DFT results

Q: What does MACE-MPA-0+D3(BJ) (machine-learned potential) give for ordered Mg$_{0.5}$Zn$_{0.5}$Se (R3m, #160)?
A: The mean atomic volume is 24.5 A^3/atom.

Q: What does DFT (r2SCAN) give for HfGe$_4$SiN$_8$ (R3m, #160) ((10$\bar{1}$0) plane strained biaxially by +1.6%)?
A: The mean atomic volume is 10.5 A^3/atom.

Task: estimate the MEAM (force field) result for hcp elemental rhodium (uniaxially strained by +1% along [0001]).
Answer: mean atomic volume 13.8 A^3/atom
As measured, unstrained Rh (Fm-3m) has a volume of 13.75 Å³/atom (diffraction).

Task: estimate the MACE-MPA-0 (machine-learned potential) result for Pb$_3$Sn$_2$TiO$_9$ (Pm, #6).
Answer: mean atomic volume 13.9 A^3/atom

Q: What does DFT-PBEsol give for cubic columbium carbide?
A: The mean atomic volume is 11.0 A^3/atom.
Experiment gives NbC (Fm-3m) a volume of 11.16 Å³/atom (diffraction).

Q: What does MS2 give for GaAl$_2$ (I4/mmm, #139)?
A: The mean atomic volume is 16.6 A^3/atom.

Task: estimate the DFT-PBEsol result for Al4Hf3C6 (R-3m) (+1.5% biaxial strain in the (0001) plane).
Answer: mean atomic volume 12.1 A^3/atom

Q: What does PET-OMat-S (machine-learned potential) give for K2BiAsSnS6 (P3) (+1% biaxial strain in the (0001) plane)?
A: The mean atomic volume is 28.2 A^3/atom.

Q: What does SevenNet-l3i5 (machine-learned potential) give for ordered K$_{0.5}$Li$_{0.5}$TaO$_3$ (R3, #146) (uniaxially strained by +1% along [0001])?
A: The mean atomic volume is 13.0 A^3/atom.

Q: What does TPSS give for simple cubic germanium?
A: The mean atomic volume is 18.4 A^3/atom.
Experiment gives Ge (Fd-3m) a volume of 22.63 Å³/atom (298 K, diffraction).

Q: What does DFT-PBE give for Ba$_4$Cd$_3$Cr$_2$As$_6$ (Cmcm, #63)?
A: The mean atomic volume is 27.7 A^3/atom.

Q: What does DFT (r2SCAN) give for ordered Mg$_{0.25}$Zn$_{0.75}$O (Cm, #8)?
A: The mean atomic volume is 11.8 A^3/atom.